Calculated properties

orthorhombic KGd$_{2}$CuS$_{4}$ (Cmcm) was studied in Boltzmann equation in the hybrid HSE06, where its share of the lattice thermal conductivity that is tunnelling between modes at 300 K by the Boltzmann equation in HSE06 equals 6.16 % and its mean width of the phonons, as a share of their frequency, at 300 K by the Boltzmann equation in HSE06 equals 2.50 %.

Within Boltzmann equation in the hybrid HSE06, Au3GeP7 (P21/m) is found to have a share of the lattice thermal conductivity that is tunnelling between modes at 300 K by the Boltzmann equation in HSE06 of 6.67 % and a mean width of the phonons, as a share of their frequency, in HSE06 at 300 K of 2.1 %.

delta-SrSiO$_{3}$ was studied in Boltzmann equation in the hybrid HSE06, where its share of the lattice thermal conductivity that is tunnelling between modes at 300 K by the Boltzmann equation in HSE06 equals 14.57 %, its ratio of the best direction's lattice thermal conductivity to the worst's at 300 K by the Boltzmann equation in HSE06 equals 1.67, its lattice thermal conductivity in its worst direction at 300 K by the Boltzmann equation in HSE06 equals 1.69 W/(m K), its mean width of the phonons, as a share of their frequency, in HSE06 at 300 K equals 2.3 % and its mean lattice thermal conductivity at 300 K by the Boltzmann equation in HSE06 equals 2.17 W/(m K).

Within Boltzmann equation in the hybrid HSE06, sulvanite-type Cu$_{3}$VTe$_{4}$ (P$\bar{4}$3m) is found to have a share of the lattice thermal conductivity that is tunnelling between modes at 300 K by the Boltzmann equation in HSE06 of 0.93 %, a ratio of the best direction's lattice thermal conductivity to the worst's at 300 K by the Boltzmann equation in HSE06 of 1.00, a lattice thermal conductivity in its worst direction at 300 K by the Boltzmann equation in HSE06 of 5.28 W/(m K), a mean width of the phonons, as a share of their frequency, at 300 K by the Boltzmann equation in HSE06 of 1.04 % and a mean lattice thermal conductivity in HSE06 at 300 K of 5.28 W/(m K).

BeCdGe2As4 (I-42m) was studied in Boltzmann equation in the hybrid HSE06, where its share of the lattice thermal conductivity that is tunnelling between modes at 300 K by the Boltzmann equation in HSE06 equals 0.42 % and its mean width of the phonons, as a share of their frequency, at 300 K by the Boltzmann equation in HSE06 equals 0.48 %.

HgGa4P4Se (R3m) was studied in Boltzmann equation in the hybrid HSE06, where its share of the lattice thermal conductivity that is tunnelling between modes at 300 K by the Boltzmann equation in HSE06 equals 1.67 %, its ratio of the best direction's lattice thermal conductivity to the worst's at 300 K by the Boltzmann equation in HSE06 equals 4.74, its lattice thermal conductivity in its worst direction at 300 K by the Boltzmann equation in HSE06 equals 1.67 W/(m K), its mean width of the phonons, as a share of their frequency, at 300 K by the Boltzmann equation in HSE06 equals 2.10 % and its mean lattice thermal conductivity in HSE06 at 300 K equals 5.85 W/(m K).

Within Boltzmann equation in the hybrid HSE06, monoclinic HfO$_{2}$ (P2$_{1}$/c) is found to have a share of the lattice thermal conductivity that is tunnelling between modes at 300 K by the Boltzmann equation in HSE06 of 2.90 %, a ratio of the best direction's lattice thermal conductivity to the worst's at 300 K by the Boltzmann equation in HSE06 of 1.28, a lattice thermal conductivity in its worst direction at 300 K by the Boltzmann equation in HSE06 of 10.33 W/(m K), a mean width of the phonons, as a share of their frequency, at 300 K by the Boltzmann equation in HSE06 of 1.42 %, a mean lattice thermal conductivity at 300 K by the Boltzmann equation in HSE06 of 12.15 W/(m K) and a mean lattice thermal conductivity in HSE06 at 300 K in grains of 20 nm of 5.19 W/(m K). When it is measured, the thermal conductivity is 1.67 W/(m K) (monoclinic, 311 K).

stishovite (SiO$_{2}$) was studied in Boltzmann equation in the hybrid HSE06, where its share of the lattice thermal conductivity that is tunnelling between modes at 300 K by the Boltzmann equation in HSE06 equals 0.46 %, its ratio of the best direction's lattice thermal conductivity to the worst's at 300 K by the Boltzmann equation in HSE06 equals 1.86, its lattice thermal conductivity in its worst direction at 300 K by the Boltzmann equation in HSE06 equals 67.78 W/(m K), its mean width of the phonons, as a share of their frequency, at 300 K by the Boltzmann equation in HSE06 equals 0.45 %, its mean lattice thermal conductivity at 300 K by the Boltzmann equation in HSE06 equals 87.10 W/(m K) and its mean lattice thermal conductivity in HSE06 at 300 K in grains of 20 nm equals 26.3 W/(m K). When it is measured, the thermal conductivity is 80 W/(m K) (single crystal, 295 K, time-domain thermoreflectance).

Ca2Sn3O8 (P63mc) was studied in Boltzmann equation in the hybrid HSE06, where its share of the lattice thermal conductivity that is tunnelling between modes at 300 K by the Boltzmann equation in HSE06 equals 5.15 %, its ratio of the lattice thermal conductivity in HSE06 at 300 K in the best direction to that in the worst equals 1.86, its lattice thermal conductivity in HSE06 at 300 K in the worst direction equals 4.71 W/(m K), its mean width of the phonons, as a share of their frequency, in HSE06 at 300 K equals 1.5 % and its mean lattice thermal conductivity at 300 K by the Boltzmann equation in HSE06 equals 7.42 W/(m K).

cubic ZnS was studied in Boltzmann equation in the hybrid HSE06, where its share of the lattice thermal conductivity that is tunnelling between modes at 300 K by the Boltzmann equation in HSE06 equals 1.01 %, its ratio of the best direction's lattice thermal conductivity to the worst's at 300 K by the Boltzmann equation in HSE06 equals 1.00, its lattice thermal conductivity in its worst direction at 300 K by the Boltzmann equation in HSE06 equals 35.46 W/(m K), its mean width of the phonons, as a share of their frequency, at 300 K by the Boltzmann equation in HSE06 equals 1.93 % and its mean lattice thermal conductivity in HSE06 at 300 K equals 35.5 W/(m K). Measurements on it find a thermal conductivity of 27 W/(m K) (300 K).

Within Boltzmann equation in the hybrid HSE06, orthorhombic Gd$_{3}$GaO$_{6}$ (Cmc2$_{1}$) is found to have a share of the lattice thermal conductivity that is tunnelling between modes at 300 K by the Boltzmann equation in HSE06 of 8.89 % and a mean width of the phonons, as a share of their frequency, at 300 K by the Boltzmann equation in HSE06 of 2.21 %.

orthorhombic SrCaSi (Pnma) was studied in Boltzmann equation in the hybrid HSE06, where its share of the lattice thermal conductivity that is tunnelling between modes at 300 K by the Boltzmann equation in HSE06 equals 6.01 %, its ratio of the best direction's lattice thermal conductivity to the worst's at 300 K by the Boltzmann equation in HSE06 equals 1.08, its lattice thermal conductivity in its worst direction at 300 K by the Boltzmann equation in HSE06 equals 2.31 W/(m K), its mean width of the phonons, as a share of their frequency, in HSE06 at 300 K equals 1.7 % and its mean lattice thermal conductivity at 300 K by the Boltzmann equation in HSE06 equals 2.41 W/(m K).

Na2MgSnS4 (I-4) was studied in Boltzmann equation in the hybrid HSE06, where its share of the lattice thermal conductivity that is tunnelling between modes at 300 K by the Boltzmann equation in HSE06 equals 9.28 %, its ratio of the best direction's lattice thermal conductivity to the worst's at 300 K by the Boltzmann equation in HSE06 equals 1.14, its lattice thermal conductivity in its worst direction at 300 K by the Boltzmann equation in HSE06 equals 2.23 W/(m K), its mean width of the phonons, as a share of their frequency, at 300 K by the Boltzmann equation in HSE06 equals 3.33 % and its mean lattice thermal conductivity in HSE06 at 300 K equals 2.45 W/(m K).

gamma-Ni$_{2}$SiO$_{4}$ was studied in Boltzmann equation in the hybrid HSE06, where its share of the lattice thermal conductivity that is tunnelling between modes at 300 K by the Boltzmann equation in HSE06 equals 1.62 % and its mean width of the phonons, as a share of their frequency, at 300 K by the Boltzmann equation in HSE06 equals 1.00 %.

Within Boltzmann equation in the hybrid HSE06, half-Heusler TiPtGe is found to have a share of the lattice thermal conductivity that is tunnelling between modes at 300 K by the Boltzmann equation in HSE06 of 0.83 %, a ratio of the best direction's lattice thermal conductivity to the worst's at 300 K by the Boltzmann equation in HSE06 of 1.00, a lattice thermal conductivity in its worst direction at 300 K by the Boltzmann equation in HSE06 of 30.16 W/(m K), a mean width of the phonons, as a share of their frequency, at 300 K by the Boltzmann equation in HSE06 of 0.36 % and a mean lattice thermal conductivity in HSE06 at 300 K of 30.16 W/(m K).

Within Boltzmann equation in the hybrid HSE06, In2SnSe (I-42d) is found to have a share of the lattice thermal conductivity that is tunnelling between modes at 300 K by the Boltzmann equation in HSE06 of 2.78 % and a mean width of the phonons, as a share of their frequency, at 300 K by the Boltzmann equation in HSE06 of 2.07 %.

Sr2BiScO6 (P21/c) was studied in Boltzmann equation in the hybrid HSE06, where its share of the lattice thermal conductivity that is tunnelling between modes at 300 K by the Boltzmann equation in HSE06 equals 11.46 %, its ratio of the best direction's lattice thermal conductivity to the worst's at 300 K by the Boltzmann equation in HSE06 equals 1.09, its lattice thermal conductivity in HSE06 at 300 K in the worst direction equals 3.59 W/(m K), its mean width of the phonons, as a share of their frequency, at 300 K by the Boltzmann equation in HSE06 equals 2.84 % and its mean lattice thermal conductivity at 300 K by the Boltzmann equation in HSE06 equals 3.75 W/(m K).

Within Boltzmann equation in the hybrid HSE06, rhombohedral Na$_{2}$CdSn$_{3}$O$_{8}$ (R$\bar{3}$m) is found to have a share of the lattice thermal conductivity that is tunnelling between modes at 300 K by the Boltzmann equation in HSE06 of 2.69 %, a ratio of the lattice thermal conductivity in HSE06 at 300 K in the best direction to that in the worst of 1.21, a lattice thermal conductivity in HSE06 at 300 K in the worst direction of 9.96 W/(m K), a mean width of the phonons, as a share of their frequency, in HSE06 at 300 K of 1.7 % and a mean lattice thermal conductivity at 300 K by the Boltzmann equation in HSE06 of 11.36 W/(m K).

triclinic Cu$_{3}$MgV$_{4}$O$_{14}$ (P1) was studied in Boltzmann equation in the hybrid HSE06, where its share of the lattice thermal conductivity that is tunnelling between modes at 300 K by the Boltzmann equation in HSE06 equals 30.49 % and its mean width of the phonons, as a share of their frequency, in HSE06 at 300 K equals 3.7 %.

tetragonal Ag$_{2}$CdSnTe$_{4}$ (I$\bar{4}$2m) was studied in Boltzmann equation in the hybrid HSE06, where its share of the lattice thermal conductivity that is tunnelling between modes at 300 K by the Boltzmann equation in HSE06 equals 5.12 %, its ratio of the best direction's lattice thermal conductivity to the worst's at 300 K by the Boltzmann equation in HSE06 equals 1.24, its lattice thermal conductivity in its worst direction at 300 K by the Boltzmann equation in HSE06 equals 1.46 W/(m K), its mean width of the phonons, as a share of their frequency, at 300 K by the Boltzmann equation in HSE06 equals 5.25 % and its mean lattice thermal conductivity in HSE06 at 300 K equals 1.7 W/(m K).

Within Boltzmann equation in the hybrid HSE06, scheelite-type EuMoO$_{4}$ is found to have a share of the lattice thermal conductivity that is tunnelling between modes at 300 K by the Boltzmann equation in HSE06 of 8.56 % and a mean width of the phonons, as a share of their frequency, in HSE06 at 300 K of 2.3 %.

Within Boltzmann equation in the hybrid HSE06, Au3HfTe4 (P-43m) is found to have a share of the lattice thermal conductivity that is tunnelling between modes at 300 K by the Boltzmann equation in HSE06 of 3.24 % and a mean width of the phonons, as a share of their frequency, at 300 K by the Boltzmann equation in HSE06 of 4.48 %.

monoclinic RbCuHfTe$_{3}$ (P2$_{1}$/m) was studied in Boltzmann equation in the hybrid HSE06, where its share of the lattice thermal conductivity that is tunnelling between modes at 300 K by the Boltzmann equation in HSE06 equals 14.68 %, its ratio of the best direction's lattice thermal conductivity to the worst's at 300 K by the Boltzmann equation in HSE06 equals 3.89, its lattice thermal conductivity in its worst direction at 300 K by the Boltzmann equation in HSE06 equals 0.33 W/(m K), its mean width of the phonons, as a share of their frequency, at 300 K by the Boltzmann equation in HSE06 equals 3.94 % and its mean lattice thermal conductivity in HSE06 at 300 K equals 0.80 W/(m K).

Within Boltzmann equation in the hybrid HSE06, Ca3Ga2N4 (C2/c) is found to have a share of the lattice thermal conductivity that is tunnelling between modes at 300 K by the Boltzmann equation in HSE06 of 11.98 %, a ratio of the best direction's lattice thermal conductivity to the worst's at 300 K by the Boltzmann equation in HSE06 of 1.47, a lattice thermal conductivity in HSE06 at 300 K in the worst direction of 3.93 W/(m K), a mean width of the phonons, as a share of their frequency, at 300 K by the Boltzmann equation in HSE06 of 2.32 % and a mean lattice thermal conductivity at 300 K by the Boltzmann equation in HSE06 of 4.63 W/(m K).